Calculated properties

BiFrN2 (Fd-3m) (same cell size and shape as FrNbN2) was studied in DFT (r2SCAN), where its ⟨d$_{NN}$⟩ equals 2.374 Å and its average nearest-neighbor distance at the 4-coordinate Bi site equals 1.932 Å.

Experiment gives Al2Si4O11 (P-1) a volume of 13.06 Å³/atom (diffraction). dehydroxylated pyrophyllite (Al$_{2}$Si$_{4}$O$_{11}$) (P$\bar{1}$) was studied in r2SCAN+D3(BJ), where its average volume per atom equals 12.8 Å³/atom.

La$_{4}$Se$_{3}$SCl$_{4}$ (Pm) (biaxially strained by -1.2% in the (001) plane) was studied in DFT (PBEsol), where its average volume per atom equals 23.6 Å³/atom.

Within DFT (r2SCAN), CdCa$_{2}$S$_{3}$ (Immm) is found to have a formation energy from the elements of -1.63 eV per atom.

Within DFT (PBEsol), VTaHf (Imma) is found to have a wavenumber of the lowest-lying optical phonon at the Brillouin zone centre (negative if imaginary) of -88.60 1/cm.

Within DFT (PBEsol), RuHf$_{2}$N$_{3}$ (I4/mmm) is found to have a density of 12.60 g/cm3, a ⟨d$_{NN}$⟩ of 2.137 Å, an a-axis lattice constant of 3.152 Å, a length of lattice vector c of 13.27 Å and an average nearest-neighbor distance at the 6-coordinate Ru site of 2.228 Å.

SnCd$_{2}$S$_{2}$Te (P3m1) was studied in DFT (r2SCAN), where its conduction-band effective mass equals 0.28 m₀.

Within PET-OMat-S (machine-learned potential), Ga$_{3}$Ni$_{3}$Ir$_{3}$Mg$_{2}$Li (Imm2) is found to have a polycrystalline shear wave velocity of 2.328 km/s and a Debye temperature from elastic constants of 327.6 K.

Within MACE-MPA-0 (machine-learned potential), GaAlPt$_{4}$Sc$_{6}$ (C2/m) is found to have a VRH shear modulus G of 39.46 GPa, an isotropic Young's modulus in the Voigt–Reuss–Hill (VRH) scheme of 105.7 GPa, a frequency of the highest optical mode at Γ in the computed cell of 341.0 1/cm, an enthalpy of mixing ΔH$_{mix}$ from the Immm end members Sc$_{3}$Pt$_{2}$Al and Sc$_{3}$Pt$_{2}$Ga of 1.841 meV atom⁻¹, a Poisson's ratio from the Hill-averaged bulk and shear moduli of 0.339 and a polycrystalline longitudinal sound velocity of 4.418 km/s.

Experimentally, AuNa3S2 (R-3c) has a = 7.623, c = 16.672 Å (diffraction). Within DFT (r2SCAN), AuNa$_{3}$S$_{2}$ (R$\bar{3}$c) is found to have an a-axis lattice constant of 7.593 Å, a length of lattice vector c of 16.68 Å, a density of 3.947 g/cm3 and a ⟨d$_{NN}$⟩ of 2.578 Å.

In the lab, unstrained LaCuOTe (ZrCuSiAs type, P4/nmm) shows a band gap of 2.3 eV. lanthanum copper oxytelluride (LaCuOTe) (P4/nmm) (lattice fixed to that of AcCuOTe) was studied in r2SCAN+D3(BJ)-ATM, where its computed band gap equals 1.49 eV.

Within G0W0+BSE, MgCs$_{2}$Br$_{4}$ (I4/mmm) is found to have an electron–hole binding energy of the lowest direct excitonic state of 0.779 eV, an energy of the first bright exciton of 5.967 eV and an index of refraction at 589 nm (excitons included) of 1.766.